Computed values

MgHfRh4Zn2 [I4mm] by MACE-MPA-0 (machine-learned potential) → polycrystalline shear modulus in the Voigt-Reuss-Hill approximation 72.48 GPa, E_VRH 189.8 GPa, maximum zone-centre vibrational frequency of the computational cell 307.6 cm-1, ΔE relative to the P4/mmm ordered structure (100% unlike pairs) -3.134 meV per atom, Hill-averaged Poisson ratio 0.310, aggregate compressional wave velocity VP 5.034 km/s
LaPtGaN [P4/nmm, #129] by optB88-vdW → average DOS within approximately ±0.2 eV of the Fermi level 0.323 states/eV per atom
Ti4RuAlC2 [P-6m2, #187] by PET-OMat-S (machine-learned potential) → bulk modulus B 161 GPa
YGe2 [I4/mmm] by PBEsol → average DOS within approximately ±0.2 eV of the Fermi level 0.672 states/eV per atom, average Fermi velocity 4.989 10⁵ m/s, ΔE relative to the AlB2-type structure 98.49 meV per atom
CaPd4O8 [R-3m, #166] by HISS+SOC (remark: doubtful) → calculated band gap 1.18 eV
MgZrPd2 [P4/mmm] by PBEsol+DMFT → long-time d-shell moment in the paramagnet (maximum over sites) 0.011 Bohr magnetons, largest instantaneous d-shell magnetic moment 0.668 Bohr magnetons, ratio of the quasiparticle effective mass to the band mass 1.007
Cs2NaZnF6 [Fm-3m, #225] by r²SCAN → cell length a 8.700 angstrom, D_calc 4.722 g/cm^3, mean distance to the closest neighbouring atom 2.232 angstrom, minimum distance from F to its nearest neighbors 1.967 angstrom, maximum first-shell bond length around fluorine 1.967 angstrom
Li3In2 [R-3m, #166], -1% biaxial strain in the (0001) plane by r²SCAN → V/N 18.5 Å³ per atom; vs observed: unstrained Li3In2 (R-3m): volume = 19.18 Å³/atom (diffraction)